MnMo2N3 [P4/mmm, tetragonal] | r2SCAN | net magnetic moment μ: 0.00 μB per atom
VClF2 [P42/mnm, tetragonal] | r2SCAN | site magnetic moment (max.): 1.52 μ_B | μ_0M: 0.39 T | E(lowest non-FM order) − E(FM): 30 meV per magnetic atom
K2AuAs [Cmcm, orthorhombic] | r2SCAN | mean atomic volume: 29.5 Å3/atom
CsInGe2Te6 [P1, triclinic] | r2SCAN+rVV10 | formation energy: -0.41 eV/atom
nickel orthotitanate [Cmmm, orthorhombic] | r2SCAN+U | formation energy: -2.03 eV/atom
Li8VO6 [R-3, rhombohedral] | r2SCAN (remark: the magnetic order is undecided) | net magnetic moment μ: 0.07 μB per atom
RbMnF6 [P-1, triclinic] | r2SCAN | site magnetic moment (max.): 1.70 μ_B | μ_0M: 0.00 T | E(lowest non-FM order) − E(FM): -20 meV per magnetic atom
Ca2Pt2Al [C2/c] | r2SCAN | mean atomic volume: 21.3 Å3/atom
CeRu2Al2 [P-3m1, trigonal] | r2SCAN | density: 7.34 g cm⁻³ | atomisation energy per atom: 5.18 eV/atom | DOS at the Fermi level: 0.308 per eV per atom
NaBa2ReO6 [C2/m] | PBE | mean atomic volume: 14.8 Å3/atom [lab value: NaBa2ReO6 (Fm-3m): volume = 14.18 Å³/atom (diffraction)]
Ta3O7F [Cmmm, orthorhombic] | DD-r2SCANH with spin-orbit coupling | DD-r²SCANH direct–fundamental gap difference E_g,dir − E_g: 0.43 eV
SrZn2OS2 [Pmn21] | PBE | mean atomic volume: 20.1 Å3/atom
Sr2MnI2F4 [I4/mmm, tetragonal] | r2SCAN+rVV10 | density: 4.48 g cm⁻³ | ΔE vs. competing phases: 159 meV per atom | atomisation energy per atom: 4.50 eV/atom
Lu2TiO5 [P21/m, monoclinic] | PBE | computed VBM–CBM gap: 3.13 eV
LiMnVF6 [P42nm] | r2SCAN | site magnetic moment (max.): 4.20 μ_B | μ_0M: 0.00 T | E(lowest non-FM order) − E(FM): -28 meV per magnetic atom
MnNi3 [I4/mmm, tetragonal] | r2SCAN | mean atomic volume: 11.2 Å3/atom [lab value: MnNi3 (Pm-3m): volume = 11.60 Å³/atom (diffraction)]